* Ta2Sr2O7 [C2/m], in the Sr2Bi2O7 lattice: HSE computed band gap 5.67 eV [measured: unstrained Ta2Sr2O7 (Cmcm): band gap 4.6 eV]
* Mo5Ti3 [P4/mmm], +2.4% isotropic strain within the (110) plane: HSE computed band gap 0.00 eV
* GaNiMn [P63/mmc]: HISS computed band gap 0.00 eV
* Cu3AgPd [C2/c]: HSE computed band gap 0.00 eV
* Pb3O4 [Pbam], under an applied pressure of 3 GPa: BEEF-vdW computed band gap 1.13 eV [measured: Pb3O4 (red lead, P42/mbc) at ambient pressure: band gap 2.14 eV]
* Si7C [Pm], +2% isotropic strain within the (100) plane: rSCAN computed band gap 0.00 eV
* Ir2UGe2 [I4/mmm]: HSE (remark: not the ground state) computed band gap 0.00 eV
* CuV7 [I4/mmm]: HSE computed band gap 0.00 eV
* Nb3TiC2P2 [P3m1]: LDA (VWN) computed band gap 0.00 eV
* C6H9N3Se2 [P21]: r²SCAN+D3(BJ) computed band gap 1.65 eV
* Ni3IrHf4 [R-3m], in the Ti4IrNi3 lattice: HSE computed band gap 0.00 eV
* CuRh5Os2 [I4/mmm]: DFT-LDA computed band gap 0.00 eV
* ScSiNO2 [Imma], in the LuSiNO2 lattice: PBE0 computed band gap 3.46 eV
* In2Ga5As6Sb [R3m]: HSE computed band gap 0.32 eV
* TaInCr2O6 [R3]: DFT-LDA computed band gap 0.00 eV
* Ca2Ti2O5 [P4/mmm]: HSE computed band gap 0.00 eV
* Mo3Ti2Ta [I4/mmm]: r²SCAN computed band gap 0.00 eV
* Al2Ni2LaMg [P-3m1]: HSE computed band gap 0.00 eV
* Li4HF3 [Pm-3m]: B1WC computed band gap 8.40 eV
* AlV3Mn2S8 [R-3m]: HSE computed band gap 1.46 eV
* AlIn6AsP2Sb4 [Cm]: GGA-PBEsol computed band gap 0.00 eV
* N2O [Pnma], +1.12% shear strain between [001] and [100]: DFT-LDA computed band gap 5.18 eV
* Pb2ZnS2Se [Cmc21]: evGW0@PBEsol computed band gap 1.43 eV
* Cd2AuPd5 [I4/mmm]: HSE computed band gap 0.00 eV
* C10H10Cl2ZnN6O2 [P-1]: GW (G0W0@PBE) computed band gap 4.97 eV
* AlIn4P3Sb2 [Imm2], in the Ga4AlP3Sb2 lattice: HSE computed band gap 1.04 eV
* CuCaO2 [Cmmm]: DFT-LDA computed band gap 0.00 eV [measured: CuCaO2 (P4/mmm): band gap 1.5 eV]
* PmPo [Fm-3m]: r²SCAN (remark: 4f levels left out) computed band gap 0.00 eV
* C9H5N [P-1], +0.75% isotropic strain within the (001) plane: r²SCAN+rVV10 (remark: doubtful: the cell isn't fully relaxed) computed band gap 3.06 eV
* Sn2Rh [Cmce], +1% uniaxial strain parallel to [100]: HSE computed band gap 0.00 eV [measured: unstrained Sn2Rh (C16, I4/mcm): band gap 0 eV (a metal, no gap)]
* Au2SiO3 [P21/m]: evGW0@PBEsol computed band gap 2.54 eV
* InBi2O4F [C2/m], ε_biax = +1.6% in the (001) plane, all other strains zero: GGA-PBEsol computed band gap 2.15 eV